First-principles data

1. GaTaF6 (R-3): DFT (r2SCAN) total magnetic moment per atom 0.0 μ_B/atom
2. lithium manganese oxide LiMnO2 (Cm), element: Mn: PBEsol+U+V (U and V by linear response) Eg (PBEsol+U+V) 2.37 eV
3. Zr3Te4I4 (P3m1): r²SCAN+D4 theoretical monolayer Eg,dir − Eg 0.00 eV, ionisation energy of a free-standing layer 5.50 eV, vacuum level offset ΔE_vac between the two sides of an isolated layer 0.24 eV, theoretical ΔEg (free-standing 1L − bulk) 0.06 eV, areal magnetization of an isolated monolayer 0 μB per nm²
4. rock-salt AgF: PBE0 E_form -1.1 eV/atom [experiment: formation enthalpy -205 kJ/mol (at 298 K, from a thermochemical table)]
5. manganese palladium oxide MnPd3O4 (P-43n): r²SCAN+U E_form -1.0 eV/atom
6. KTaO3 (Pm-3m): an optimally tuned hybrid (PBE-based) tuned short-range Fock exchange fraction α 24.2 %, spread Ω of the Wannier function used in the optimal tuning 1.21 Å²
7. ordered Zr0.5Ti0.5CrGe (P-62m): DFT (r2SCAN) mean atomic volume 16 Å3/atom
8. Ca(OH)2·H2O (Cmc21): r²SCAN+D3 mean atomic volume 9 Å3/atom
9. BaTb2NiO5 (Immm): hybrid DFT (HSE06) (remark: 4f levels left out) theoretical band gap 3.5 eV
10. CdC2O5 (C2): DFT (r2SCAN) total magnetic moment per atom 0.0 μ_B/atom
11. Cs2NiF5 (P4/mmm): PBE+U density ρ 3.93 g cm⁻³
12. potassium lutetium hafnium oxide KLuHf2O6 (C2/m): r²SCAN+rVV10 E_form -3.5 eV/atom
13. BaCuCrTe3 (Cmcm): DFT (r2SCAN) theoretical band gap 0.0 eV
14. ZnGa2GeN4 (I-4): DD-r²SCANH with spin-orbit coupling DD-r2SCANH minimum direct gap minus fundamental gap 0.00 eV
15. BaLaScO4 (I4mm): DFT (PBE) total magnetic moment per atom 0.0 μ_B/atom
16. lanthanum beryllium oxide La2Be2O5 (C2/c): hybrid DFT (HSE06) mean atomic volume 11 Å3/atom